DFT results

| Crystal | Symmetry | Functional | Remark | Highest optical phonon frequency at Γ [1/cm] | experiment |
|---|---|---|---|---|---|
| rutile magnesium fluoride | P42/mnm, #136 | PBE | without LO-TO splitting | 487 | highest zone-centre phonon = 511.2 cm⁻¹ (rutile, single crystal, 300 K, Raman spectroscopy) |
| YbPO4 | I41/amd | PET-OMat, harmonic, on a structure that the potential relaxed and DFT didn't | without LO-TO splitting | 1023 | highest zone-centre phonon = 1065 cm⁻¹ (295 K, micro-Raman) |
| rock-salt lithium chloride | Fm-3m, #225 | LDA | without LO-TO splitting | 228 | LiCl (Fm-3m): highest zone-centre phonon = 201 cm⁻¹ (film, far-infrared transmission) |
| indium(III) antimonide | - | PBEsol | without LO-TO splitting | 173 | highest zone-centre phonon = 180 cm⁻¹ (zinc blende, Raman spectroscopy) |
| nantokite (cuprous chloride) | - | HSE06+D3 | without LO-TO splitting | 174 | highest zone-centre phonon = 173 cm⁻¹ (single crystal, 80 K, Raman) |
| ferroelectric sodium nitrite | - | PBEsol | without LO-TO splitting | 1341 | highest zone-centre phonon = 1320 cm⁻¹ (ferroelectric, 298 K, nu1 internal mode, A1; only TO frequencies listed) |
| tetragonal BiOI | P4/nmm | BEEF-vdW | without LO-TO splitting | 423 | - |
| Li2GeO3 | Cmc21 | revPBE+D3 | without LO-TO splitting | 784 | - |
| TiS3 | P21/m | PBEsol | without LO-TO splitting | 537 | highest zone-centre phonon = 559 cm⁻¹ (298 K, Ag mode, Raman) |
| 1T-titanium diselenide | P-3m1, #164 | PBEsol, harmonic, on the crystal relaxed again in that | without LO-TO splitting | 306 | - |
| hausmannite (trimanganese tetraoxide) | - | rev-vdW-DF2 | without LO-TO splitting | 592 | highest zone-centre phonon = 660 cm⁻¹ (tetragonal spinel, single crystal, 300 K, Raman scattering) |
| hcp magnesium metal | P63/mmc, #194 | PBE | without LO-TO splitting | 248 | highest zone-centre phonon = 7.23 THz (hcp, 290 K, Γ3+ mode, from force-constant fit to measured phonon data) |
| gallium(III) phosphide | - | vdW-DF-cx | without LO-TO splitting | 354 | highest zone-centre phonon = 364.8 cm⁻¹ (far-infrared ellipsometry) |
| wurtzite CdS | P63mc | r²SCAN-L | without LO-TO splitting | 288 | CdS (F-43m): highest zone-centre phonon = 246 cm⁻¹ (film, 4.1 nm, 100 K, in situ resonant Raman) |
| 9R-barium ruthenate | R-3m, #166 | PBE | without LO-TO splitting | 615 | highest zone-centre phonon = 625 cm⁻¹ (9-layer polytype, single crystal, 300 K, Raman scattering) |
| mohite (dicopper tin trisulfide) | - | r²SCAN, harmonic | without LO-TO splitting | 354 | - |
| cubic strontium fluoride | Fm-3m, #225 | PBEsol | without LO-TO splitting | 283 | highest zone-centre phonon = 383 cm⁻¹ (fluorite, 300 K) |
| berndtite (tin(IV) sulfide) | P-3m1, #164 | PBE+D3 | without LO-TO splitting | 333 | highest zone-centre phonon = 339 cm⁻¹ (single crystal, room-temperature far-infrared reflectivity) |
| AlNb2C MAX phase | P63/mmc, #194 | revPBE+D3 | without LO-TO splitting | 662 | - |
| chalcostibite copper antimony disulfide | Pnma, #62 | vdW-DF2 | without LO-TO splitting | 292 | CuSbS2 (chalcostibite, Pnma): highest zone-centre phonon = 335 cm⁻¹ (film, Raman) |
| monoclinic GaTe | C2/m | r²SCANh | without LO-TO splitting | 287 | highest zone-centre phonon = 283 cm⁻¹ (monoclinic layered, single crystal, 300 K, micro-Raman) |
| rock-salt magnesium sulphide | - | HSE06 | without LO-TO splitting | 233 | highest zone-centre phonon = 240 cm⁻¹ (infrared spectroscopy) |
| rock-salt silver(I) fluoride | Fm-3m, #225 | r²SCAN+rVV10 | without LO-TO splitting | 206 | zone-centre TO phonon = 176 cm⁻¹ (low temperature) |
| vanadium aluminum carbide MAX phase | P63/mmc, #194 | optB86b-vdW | without LO-TO splitting | 706 | - |